Crystal & Space group & System & Functional & Remark & Result & experimental value \\
\hline
MnAuGa & P63/mmc & - & rev-vdW-DF2+SOC & - & mean density of states in a window of roughly ±0.2 eV centred on E$_F$ 0.588 states/eV per atom; largest single-site spin moment (m$_{max}$) 3.384 μ_B; largest orbital moment magnitude on any atom 0.019 μ_B & - \\
RbHI2 & C2/c & - & rVV10 & without LO-TO splitting & highest-frequency Γ mode without LO–TO splitting 779 cm^-1 & - \\
Ta7Mo & Cmmm & - & DFT (r2SCAN) & - & mean atomic volume 18 Å^3/atom & - \\
copper nickel lead oxide Cu$_2$NiPbO$_4$ & P2/m, No. 10 & - & DFT (r2SCAN) & not the ground state & density 7.290 g/cm3; mean nearest-neighbour distance 1.887 Å; lattice parameter a 5.496 Å; length of lattice vector b 3.286 Å; unit cell dimension c 6.070 Å; interaxial angle β in the conventional cell 108.3 ° & - \\
TaGeAs & P3$_2$12, No. 153 & - & DFT (r2SCAN) & - & mean atomic volume 16 Å^3/atom & - \\
CsIBr$_6$ & R-3m, No. 166 & - & SevenNet-l3i5 (machine-learned potential) & - & bulk elastic modulus 7 GPa & - \\
L12 Ni$_3$Co & - & biaxially strained by +0.8% in the (001) plane & hybrid DFT (HSE06) & doubtful: the cells may be in different spin or electronic states, so their differences needn't come from the stated change & mean density of states in a window of roughly ±0.2 eV centred on E$_F$ 0.320 states/eV per atom; degree of spin polarisation around E$_F$ -42.13 %; largest single-site spin moment (m$_{max}$) 2.340 μ_B; total energy per atom referenced to zero strain 50.30 meV/atom; mean in-plane stress σ$_∥$ (positive = tensile) -3.883 GPa & unstrained Ni3Co (Fm-3m): ordered moment 1.9 μB (for Co, neutron diffraction) \\
lithium titanium rhodium silicide LiTiRhSi & F-43m, No. 216 & - & PET-OMAD-S (machine-learned potential) & without LO-TO splitting & highest-frequency Γ mode without LO–TO splitting 456 cm^-1 & - \\
C49-TiSi$_2$ & - & - & DFT (r2SCAN) & - & mean atomic volume 14 Å^3/atom & TiSi2 (Fddd): volume 14.14 Å³/atom (diffraction) \\
niobium boride Nb$_3$B$_2$ & P4/mbm, No. 127 & constrained to the V$_3$B$_2$ lattice & AM05 & - & mean density of states in a window of roughly ±0.2 eV centred on E$_F$ 0.222 states/eV per atom & - \\
gold phosphide AuP & Imma, No. 74 & - & DFT-PBEsol & without LO-TO splitting & highest-frequency Γ mode without LO–TO splitting 505 cm^-1 & - \\
Y$_2$ZnCo$_3$ intermetallic & R-3m, No. 166 & - & DFT-PBEsol & - & net spin moment 0.3 Bohr magnetons per atom & - \\
BaMg4Pb2Si & P4/mmm & - & HSE12 & - & calculated E$_g$ 0.0 eV & - \\
ordered Cd$_{0.4}$Hg$_{0.4}$Zn$_{0.2}$Se & Cm, No. 8 & biaxially strained by +0.75% in the (001) plane & r²SCAN+SOC & - & calculated lowest direct bandgap 0.286 eV & - \\
cesium sodium iridium chloride Cs$_2$NaIrCl$_6$ & Fm-3m, No. 225 & uniaxially strained by +1.6% along [110] & DFT-PBEsol & without LO-TO splitting & highest-frequency Γ mode without LO–TO splitting 334 cm^-1 & - \\
ordered Zn$_{0.5}$Cd$_{1.5}$OS & C2, No. 5 & - & DFT-PBEsol & - & mean atomic volume 19 Å^3/atom & - \\
Sr4GeSe5 & I4 & on the lattice of Ca4GeSe5 & hybrid DFT (HSE06) & - & frequency of the lowest Γ-point optical mode (negative values denote imaginary frequencies) 67.33 cm^-1 & - \\
NbZn2 & I4/mmm & - & TM & doubtful: the cell isn't fully relaxed & calculated E$_g$ 0.0 eV & - \\
AlPSe$_3$ & C2/m, No. 12 & - & rVV10 & - & mean atomic volume 26 Å^3/atom & - \\
Y$_2$TeSeF$_2$ & C2/m, No. 12 & biaxially strained by +0.5% in the (010) plane & DFT (LDA) & - & mean atomic volume 21 Å^3/atom & - \\
SrPdCuGe2 & I-4m2 & - & hybrid DFT (HSE06) & - & bulk elastic modulus 81 GPa & - \\
CuAl2-type Ta$_2$Ni & - & - & MS-PBEl & - & mean atomic volume 15 Å^3/atom & volume 15.69 Å³/atom (diffraction) \\
Au$_2$Ni$_4$In$_2$BC & I4/mmm, No. 139 & - & r²SCAN+rVV10 & - & calculated E$_g$ 0.0 eV & - \\
Ag6TeO6 & R-3 & - & SevenNet-0 (machine-learned potential) & doubtful: it relaxed to a cell whose proportions differ from the given one's by over 8% & frequency of the lowest Γ-point optical mode (negative values denote imaginary frequencies) 38.29 cm^-1 & - \\
NaInCl4 & I-4 & - & DFT-PBEsol & - & formation enthalpy -1.3 eV/atom & - \\
ZrIr$_2$Zn intermetallic & P4/mmm, No. 123 & biaxially strained by +0.75% in the (110) plane & PET-OMat-S (machine-learned potential) & - & mean atomic volume 16 Å^3/atom & - \\
Al2SeS & R3m & - & PET-OMAD-S (machine-learned potential) & - & formation enthalpy -0.5 eV/atom & - \\
MgTi$_2$Mo intermetallic & P4/mmm, No. 123 & - & DFT-PBEsol & - & formation enthalpy 0.0 eV/atom & - \\
sodium cadmium gallium selenide NaCd$_2$GaSe$_4$ & Pmn2$_1$, No. 31 & - & DFT-PBEsol & doubtful & mean clamped-ion dielectric constant 6.433; static refractive index n(0) averaged over directions 2.536 & - \\
Ca$_2$YCu$_3$ intermetallic & P4/mmm, No. 123 & - & optB88-vdW & - & mean atomic volume 22 Å^3/atom & - \\
B2 FeV & - & biaxially strained by -2% in the (001) plane & PBEsol+DMFT & - & largest lasting magnetic moment of any d shell in the paramagnetic regime 0.861 μ_B; highest instantaneous on-site magnetic moment of the d electrons 1.913 μ_B; quasiparticle mass enhancement 1/Z 2.042 & - \\
CdSiN$_2$ & I-42d, No. 122 & under 8 GPa & PET-OMAD-S+D3(BJ) (machine-learned potential) & - & frequency of the lowest Γ-point optical mode (negative values denote imaginary frequencies) 103.0 cm^-1; mean κ$_{lat}$ (T = 300 K) 28.88 W m-1 K-1; in-plane (⊥ c) lattice thermal conductivity at 300 K 30.57 W m-1 K-1; lattice thermal conductivity κ$_L$ along c at 300 K 25.51 W m-1 K-1; orientation-averaged phonon thermal conductivity at 300 K for isotopically pure material 30.97 W m-1 K-1 & - \\